## orthorhombic CsNa2As [Pmmn]
r²SCAN+rVV10 results
magnetization M: 0.00 μ_B/atom

## Sr5Co2N4 [P4/ncc]
DFT-r2SCAN results
V/N: 21.1 Å³ per atom
measured: volume 21.27 Å³/atom (295 K, diffraction)

## cubic Sb4SiS8 [F-43m]
DFT-r2SCAN results
formation energy: -0.36 eV atom⁻¹

## cubic Y2AgGa(110) slab [Fm-3m]
DFT-r2SCAN results
surface energy σ: 1.14 J m⁻²

## trigonal Ca4Ta2O9 [P3c1]
DFT-r2SCAN results
formation energy: -3.32 eV atom⁻¹

## rhombohedral Hf8In2Al2N5 [R-3m]
DFT-r2SCAN results
formation energy: -1.24 eV atom⁻¹

## Ca2C3 [Pa-3]
DFT-HSE06 results
calculated band gap: 2.99 eV

## orthorhombic LiBiS2 [Cmme]
an optimally tuned hybrid (PBE-based, with a spin-orbit correction) results
calculated direct–fundamental bandgap difference (optimally tuned hybrid functional): 0.02 eV